Calculated properties

Task: estimate the BEEF-vdW result for ordered PbSe₀.₈Te₀.₂ in No. 160.
Answer: hole conductivity effective mass (directional harmonic mean) 1.885 m_0

Task: estimate the PET-OMat-S (machine-learned potential) result for Cd₅ZnSTe₅ in No. 25.
Answer: formation enthalpy -0.5 eV per atom

Q: What does GGA-PBEsol give for Zr₃Pt₄As₄ in No. 121 (cell parameters taken from Zr₃Pt₄Sb₄)?
A: The C44 is 40.62 GPa, the Poisson's ratio (Voigt–Reuss–Hill average) is 0.296, the speed of sound (longitudinal, polycrystalline) is 3.590 km/s, the transverse sound velocity vt of the polycrystalline aggregate is 1.931 km/s and the elastic Debye temperature θD is 226.5 K.

Task: estimate the HSE result for YGa in Cmcm (-1% uniaxial strain along [100]).
Answer: D(E) averaged from about 0.2 eV below to about 0.2 eV above EF 0.628 states/eV per atom, mean Fermi velocity ⟨vF⟩ 3.482 10⁵ m/s, ΔE vs. the undeformed cell 0.721 meV/atom and uniaxial stress σ (positive in tension) -0.990 GPa

Q: What does r²SCAN give for Lu2SnO in P4/nmm?
A: The unit-cell parameter a is 4.398 Å, the lattice parameter c is 8.542 Å, the ρ_calc is 9.742 g cm⁻³, the average nearest-neighbour interatomic distance is 2.470 Å, the smallest first-neighbour distance of oxygen is 2.239 Å and the longest O bond length in the first coordination shell is 2.281 Å.

Task: estimate the HSE result for Ba6MgCu in I4/mmm.
Answer: B0 11 GPa

Q: What does r²SCAN give for CdZn₃SnO₆ in No. 160 (sheared by +2.25% between the [1-100] and [0001] axes)?
A: The ΔE vs. the undeformed cell is 0.617 meV/atom and the shear component of the stress tensor is 0.724 GPa.

Q: What does PBEsol+D3 give for SO₂ (sulphur dioxide) in No. 41?
A: The volume per atom is 14 Å³ per atom.
Measurements on it find a volume of 18.45 Å³/atom (143 K, diffraction).

Task: estimate the GGA-PBEsol result for La₃Y₂GaO₉ in No. 156.
Answer: electron effective mass m* 0.87 m_0

Task: estimate the PET-OMat-S (machine-learned potential) result for LaYLiAl in No. 99.
Answer: formation enthalpy -0.2 eV per atom

Q: What does GGA-PBEsol give for MnFe₃N₄ in No. 7?
A: The energy relative to the I-42m ordering is -5.278 meV/atom.

Q: What does HSE give for SrTaBiO₆ in No. 149?
A: The ρ_calc is 6.911 g cm⁻³, the average nearest-neighbour interatomic distance is 2.072 Å, the unit-cell parameter a is 5.461 Å, the lattice parameter c is 5.335 Å and the average of the 6 shortest interatomic distances from the Bi site is 2.090 Å.

Q: What does optPBE-vdW give for SrLiSb in No. 194?
A: The electron effective mass m* is 0.37 m_0.

Q: What does GGA-PBEsol give for Ta₅WNb₆ in No. 71?
A: The lowest zone-centre optic mode frequency (negative when imaginary) is 95.84 cm-1.

Task: estimate the HSE result for KLiTlBi in No. 160.
Answer: volume per atom 34 Å³ per atom

Q: What does PBEsol+DMFT give for MnFe₄Pt₃Ni₄ in No. 47?
A: The highest long-lived on-site d-electron moment in the paramagnetic (PM) phase is 3.718 Bohr magnetons and the largest instantaneous d-electron local moment is 3.857 Bohr magnetons.